Simulation summary

Measurements on HgCN2 (P21/c) find a volume of 15.25 Å³/atom (diffraction). Within HSE, HgCN2 [R-3m] is found to have a volume per atom of 14.2 Å^3/atom. monoclinic RbSiH<sub>2</sub> [#5] was studied in MS0, where its volume per atom equals 24.7 Å^3/atom. SrBeSbH [P3m1] (+1.5% uniaxial strain along [0001]) was studied in SOGGA11, where its volume per atom equals 20.5 Å^3/atom. In experiments on BCl (P42/nmc) at ambient pressure, the volume is 22.29 Å³/atom (diffraction). tetragonal BCl [#137] (P = 0.5 GPa) was studied in r²SCAN+D3(BJ), where its volume per atom equals 20.5 Å^3/atom. Within HSE, Ag6Au2Te3Se [R3] is found to have a volume per atom of 25.0 Å^3/atom. Within rVV10, trigonal CrGa<sub>2</sub>S<sub>4</sub> [#164] (under biaxial strain of -0.75% in the (0001) plane) is found to have a volume per atom of 20.6 Å^3/atom. In experiments on AuI (P42/ncm), the volume is 32.48 Å³/atom (diffraction). cubic AuI [#216] was studied in GGA-PBEsol, where its volume per atom equals 32.4 Å^3/atom. monoclinic TlRbBi<sub>2</sub>S<sub>4</sub> [#5] was studied in GGA-PBEsol, where its volume per atom equals 29.7 Å^3/atom. In the lab, Fe2CoGa (Fm-3m) shows a volume of 11.99 Å³/atom (diffraction). Within BEEF-vdW, inverse Heusler Fe<sub>2</sub>CoGa is found to have a volume per atom of 11.9 Å^3/atom. tetragonal CdSnSb<sub>2</sub> [#122] (under biaxial strain of -2.4% in the (100) plane) was studied in GGA-PBEsol, where its volume per atom equals 33.5 Å^3/atom. CsCl-type FeSi (under biaxial strain of +1% in the (110) plane) was studied in TPSS, where its volume per atom equals 10.3 Å^3/atom. Within rev-vdW-DF2, hexagonal SrHgSn [#186] (-1% [0001] uniaxial strain) is found to have a volume per atom of 29.8 Å^3/atom. monoclinic Sc<sub>4</sub>SeS<sub>5</sub> [#6] was studied in r²SCAN, where its volume per atom equals 22.5 Å^3/atom. orthorhombic CsAlSeS [#40] (-0.5% [001] uniaxial strain) was studied in GGA-PBEsol, where its volume per atom equals 34.9 Å^3/atom. Within HSE12s+SOC, cubic BaPt<sub>4</sub>In [#216] is found to have a volume per atom of 19.5 Å^3/atom. rhombohedral CsBrF<sub>2</sub> [#166] (under biaxial strain of -1.5% in the (0001) plane) was studied in GGA-PBEsol, where its volume per atom equals 22.7 Å^3/atom.